DFT results

With r2SCAN, we obtain for cubic manganese gallium nitride (#221) (remark: without LO-TO splitting) a highest-frequency Γ mode without LO–TO splitting of 621 cm⁻¹. Calculations on triclinic magnesium pyrovanadate ((010) biaxial strain, ε = -3%) with PET-MAD-S 1.6 (machine-learned potential) yield an average volume per atom of 12 Å³ per atom. When unstrained Mg2V2O7 (P-1) is measured, the volume is 12.13 Å³/atom (diffraction). Calculations on monoclinic sodium lanthanum yttrium selenide Na2LaYSe4 (#10) with r2SCAN yield an εs of 14. With r2SCAN+D3(BJ)-ATM, we obtain for cubic LiTCB (#215) an enthalpy of formation of -0.1 eV per atom. Calculations on alpha-zinc diphosphide ((001) biaxial strain, ε = +3%) with PBEsol yield a lowest zone-center optical phonon frequency (negative if imaginary) of 57.67 cm⁻¹. Calculations on Bi4O7 (P-1) with evGW0@r2SCAN yield a theoretical energy gap of 2.5 eV. When it is measured, the band gap is 1.89 eV (optical gap quoted from earlier work). Calculations on trigonal calcium magnesium copper phosphide Ca3Mg2Cu2P4 (#164) with r2SCAN yield a theoretical energy gap of 0.6 eV. With AK13, we obtain for trigonal strontium nickel fluoride SrNi2F6 (#162) (remark: doubtful) an electron band mass of 8.73 mₑ. With HSE06, we obtain for cubic Pt-Au-Bi compound Pt6AuBi (#225) a bulk elastic modulus of 213 GPa. Calculations on pyrite-type GeN2 ((001) biaxial strain, ε = +1.5%) with PBEsol yield an average volume per atom of 9 Å³ per atom. Calculations on Li5Cl4F (R-3m) with PBEsol (remark: without LO-TO splitting) yield a highest-frequency Γ mode without LO–TO splitting of 446 cm⁻¹. With PET-OMAD-S (machine-learned potential), we obtain for monoclinic Ga3NSbAs (#9) an enthalpy of formation of -0.1 eV per atom. With r2SCAN, we obtain for BiSbO4 (P1) an electron band mass of 0.99 mₑ. With PBEsol, we obtain for cubic Hf-Pd-Ag-Ga compound HfPdAgGa (#216) a ρ0λ averaged over transport directions of 15.67 10⁻¹⁶ Ω m². Calculations on monoclinic LaYSc2Au4Si4 (#12) with r2SCAN yield an enthalpy of formation of -0.8 eV per atom. With r2SCAN, we obtain for monoclinic KH2N (#11) an εs of 11. Calculations on trigonal Ni-In compound Ni2In3 (#164) (+1.6% strain along [11-20], no Poisson relaxation) with MACE-MPA-0 (machine-learned potential) yield an E_strain of 1.962 meV per atom and an applied uniaxial stress (σ > 0 for tension) of 2.112 GPa. With PBEsol, we obtain for tetragonal Mn-Pd compound Mn5Pd (#123) (remark: doubtful) an elastic stiffness constant C13 of 118.4 GPa, an elastic stiffness constant C33 of 261.2 GPa, an elastic stiffness constant C44 of 128.4 GPa, a largest on-site spin moment of 2.013 μB, a Voigt-Reuss-Hill Poisson ratio ν_VRH of 0.245 and a longitudinal sound velocity vl (polycrystalline) of 5.716 km/s. With r2SCAN, we obtain for LiCaCoH6 (F-43m) a unit-cell parameter a of 6.750 angstrom, a density of 2.418 g/cm3, a nearest-neighbor distance averaged over all atoms of 1.718 angstrom, a shortest bond length from Ca to its first coordination sphere of 2.392 angstrom and a distance from calcium to the furthest atom in its first coordination sphere of 2.392 angstrom. With AM05, we obtain for LaTaO4 (Cmc21) a theoretical energy gap of 3.3 eV. With GAM, we obtain for rhombohedral InAl4P4Sb (#160) (uniaxially strained by -3% along [11-20]) an E_strain of 7.836 meV per atom and an applied uniaxial stress (σ > 0 for tension) of -3.592 GPa. With HSE06, we obtain for chalcopyrite CdSnSb2 ((100) biaxial strain, ε = -1.2%) a theoretical Eg^dir of 0.210 eV, an E_strain of 1.938 meV per atom and an average in-plane normal stress (+ tensile, − compressive) of -0.751 GPa. Calculations on Ti2BC (Amm2) with r2SCAN yield a unit-cell parameter a of 2.916 angstrom, a length of lattice vector b of 3.227 angstrom, a unit cell dimension c of 8.349 angstrom, a density of 5.011 g/cm3 and a nearest-neighbor distance averaged over all atoms of 2.015 angstrom. Calculations on tetragonal cadmium tin nitride (#122) (lattice fixed to that of CdGeN2) with PET-MAD-S 1.6 (machine-learned potential) (remark: without LO-TO splitting) yield a highest-frequency Γ mode without LO–TO splitting of 809 cm⁻¹.